Simulation summary

Formula, Space group, experiment, Method, Result
AgGeYb, #189, -, r2SCAN, spontaneous magnetization 0.079 T; spin polarization P at the Fermi energy -71 %
B2Ni2Sc, #15, -, r2SCAN, Re εr at 633 nm wavelength 0.71; imaginary part of the dielectric function at 633 nm 18
NiZr2, #62, NiZr2 (I4/mcm): formation enthalpy -93.5 kJ/mol (by direct synthesis calorimetry), r2SCAN, formation energy from the elements -0.27 eV/atom
PbRa4Se5, #79, -, r2SCAN+rVV10, average Ra Bader charge 1.47 e; average Pb Bader charge 0.91 e; average Se Bader charge -1.36 e
HZO, #88, -, r2SCAN, energy separation between the two highest valence bands 0.00 eV
Li3Tl2, #166, -, r2SCAN, imaginary dielectric function ε2 (interband only) at 3 eV 15; imaginary dielectric function ε2 (interband only) at 5 eV 2.8
Hf3CoIr2, Cmmm, -, r2SCAN, formation energy from the elements -0.81 eV/atom
La2Pt3Zn2, #63, -, r2SCAN, average La Bader charge 1.62 e; average Pt Bader charge -1.26 e; average Zn Bader charge 0.26 e